Formula & Space group & System & Functional & Heat of formation [eV/atom] & measured \\
\hline
beta-Si3N4 & P63/m & started as P63/m & vdW-DF-cx & -1.33 & formation enthalpy = -828 kJ/mol (powder, 298.15 K, fluorine combustion calorimetry) \\
Sr2CrFeO5 & Fmm2 & - & PBE+U & -2.47 & - \\